DFT results

C11H13ClN2O in P-1 (+0.5% uniaxial strain along [100]) was studied in HSE06+D3, where its average volume per atom equals 10 A^3/atom. Experiment gives unstrained C11H13ClN2O (P-1) a volume of 9.93 Å³/atom (296 K, diffraction).

Within r2SCAN+D3(BJ), V<sub>2</sub>CAs<sub>2</sub> in R-3m (biaxially strained by +1.5% in the (0001) plane) is found to have an elastic strain energy of 5.859 meV atom⁻¹ and an average in-plane stress (tensile positive) of 4.208 GPa.

Within MACE-MPA-0 (machine-learned potential), Sn<sub>2</sub>Y<sub>2</sub>Ba<sub>2</sub>O in I4/mmm is found to have a formation energy per atom of -1.4 eV per atom.

Within SevenNet-l3i5 (machine-learned potential), Zn8S3O2SeTe2 in Pmm2 is found to have a formation energy per atom of -0.7 eV per atom.

Within HSE06+D3, CrI<sub>2</sub> in Cmc2<sub>1</sub> is found to have an average volume per atom of 35 A^3/atom. In experiments on it, the volume is 33.43 Å³/atom (diffraction).

Within GFN1-xTB (tight binding), Nb<sub>2</sub>WS<sub>4</sub>Se<sub>2</sub> in P3m1 (remark: doubtful: it relaxed to a cell whose proportions differ from the given one's by over 8%) is found to have an average volume per atom of 17 A^3/atom.

Within r2SCAN+rVV10, AlCr<sub>2</sub>YO<sub>6</sub> in R3 (R3 configuration, 50% heteroatomic pairs) (remark: not the ground state) is found to have a maximum site-projected spin moment of 2.601 μ_B and a relative energy vs. the R3 ordering with 100% heteroatomic pairs of -12.31 meV atom⁻¹.

Within DFT-r2SCAN, Zr<sub>3</sub>HfSb<sub>2</sub>As<sub>2</sub> in P3m1 is found to have a formation energy per atom of -1.1 eV per atom.

GaCaAsO in P6<sub>3</sub>mc was studied in SevenNet-l3i5 (machine-learned potential), where its bulk modulus equals 55 GPa.

Within PBE0, Zn<sub>2</sub>CdSSe<sub>2</sub> in Imm2 is found to have a calculated direct gap E<sub>g</sub>,dir of 2.859 eV.

Within DFT-PBEsol, EuI<sub>3</sub>O<sub>9</sub> in P2<sub>1</sub>/c is found to have a magnetization M of 0.5 Bohr magnetons per atom.

Ca2Cu3AlPb4 in P-4m2 was studied in DFT-PBEsol, where its formation energy per atom equals -0.1 eV per atom.

Fe2Ni7 in P-31m was studied in MACE-MPA-0 (machine-learned potential) (remark: without LO-TO splitting), where its ω<sub>max</sub>(Γ) equals 257 cm-1.

PbRuBa<sub>2</sub>S<sub>6</sub> in P4/mmm (P = 4 GPa) was studied in DFT-HSE06, where its density of electronic states g(E) within roughly 0.2 eV on either side of the Fermi level equals 0.150 states/eV per atom and its maximum site-projected spin moment equals 2.118 μ_B.

Bi<sub>3</sub>SbSeTe<sub>5</sub> in R3m (P = 0.5 GPa) was studied in r2SCAN+D3(BJ), where its calculated direct gap E<sub>g</sub>,dir equals 0.542 eV.

Ti<sub>4</sub>B<sub>2</sub>SnPb in P2/m was studied in MS0, where its formation energy per atom equals -0.5 eV per atom.